First-principles data

Crystal  Space group  Theory  Birefringence magnitude  Refractive index (RI)  experiment
CrTiSbO6  P42nm  HSE06, on the structure from r2SCAN+U, of the electrons alone, at long wavelengths  0.159  2.212  -
KAgO  I4/mmm, #139  r2SCAN, of the electrons alone, at long wavelengths  0.228  1.911  -
rock-salt nickel(II) oxide  -  HSE06, on the structure from r2SCAN+U, of the electrons alone, at long wavelengths  0.000  2.260  size of the birefringence = 0.003 (at 590 nm, thin layer, single antiferromagnetic domain below Néel temperature, optic axis [111], approximate), refractive index = 2.37 (at 671 nm)
LaNb3O9  C2/m  HSE06, of the electrons alone, at long wavelengths  0.069  2.211  -
cubic barium zirconate  Pm-3m, #221  B3LYP, of the electrons alone, at long wavelengths  0.000  2.052  -
orthorhombic lanthanum indate  Pnma, #62  r2SCANh, of the electrons alone, at long wavelengths  0.034  2.065  -
barium pyrovanadate (Ba2V2O7)  P-1, #2  r2SCAN, of the electrons alone, at long wavelengths  0.055  1.847  -
Hg2Nb2O7  Fd-3m, #227  r2SCAN, of the electrons alone, at long wavelengths  0.000  2.626  -
magnesium chromate (MgCrO4)  C2/m, #12  HSE06, of the electrons alone, at long wavelengths  0.044  1.782  -
CaLaFeMoO6  Pc, #7  HSE06, on the structure from r2SCAN+U, of the electrons alone, at long wavelengths  0.163  2.576  -
CsErHgSe3  Cmcm, #63  HSEsol, of the electrons alone, at long wavelengths  0.408  2.345  -
Li2Nb4O11  R-3c, #167  r2SCANh, of the electrons alone, at long wavelengths  0.068  2.262  -